Simulation summary

At the r2SCAN+D3(BJ) level, rhombohedral titanium nitride bromide in R-3m shows an average volume per atom of 16.1 Å3/atom. Measurements on TiNBr (Pmmn) find a volume of 18.26 Å³/atom (diffraction).